- C7H8S [P21], +1.2% biaxial strain in the (010) plane: r²SCAN+D3(BJ) electron effective mass m* 1.37 m0
- SnBi4S7 (tin bismuth sulfide) [Cm], -4.5% uniaxial strain along [100], other dimensions held: r²SCAN electron effective mass m* 0.23 m0
- La2O7Sn2 pyrochlore, -3% uniaxial strain along [001]: WC electron effective mass m* 0.32 m0
- CGa2S [I-42d]: PBEsol electron effective mass m* 0.35 m0
- B2 BrCs, -2.4% biaxial strain in the (110) plane, other dimensions held: r²SCAN electron effective mass m* 0.44 m0
- cubic AsB: GFN1-xTB (tight binding) electron effective mass m* 0.35 m0
- Fr3HCl2 [P-3m1]: HSEsol electron effective mass m* 0.42 m0
- Ce2HfO6 [P-3m1]: PBEsol (remark: doubtful: the result may have an error that comes from the set-up or the analysis) electron effective mass m* 4.84 m0
- CH3Cl [P21/c]: LDA electron effective mass m* 1.28 m0
- Ta2O5 (tantalum oxide) [Pbam], -2% uniaxial strain along [100]: r²SCAN electron effective mass m* 0.75 m0
- WO3 (tungsten oxide) [P-421m], +4.5% shear strain between [110] and [001]: mBJ electron effective mass m* 0.48 m0; vs observed: unstrained WO3 (P21/c): electron mass 0.9 m_e (298 K, approximate value)
- Cd5OTe4 [I-4m2], -3.6% uniaxial strain along [001]: PBEsol electron effective mass m* 0.05 m0
- Sr2Zr3O8 (strontium zirconium oxide) [C2/m], at 8 GPa: r²SCAN electron effective mass m* 1.22 m0
- InGaP2 (indium gallium phosphide) [P3m1], +1.5% biaxial strain in the (0001) plane: PBEsol electron effective mass m* 0.08 m0; vs observed: InGaP2 (alloy, F-43m): electron mass 0.092 m_e (film, optically detected cyclotron resonance)
- intermetallic Rb4ZrTiBi4 [I222]: r²SCAN (remark: doubtful) electron effective mass m* 3.53 m0
- Cd2S2Te3Zn3 [Cm]: PBEsol electron effective mass m* 0.09 m0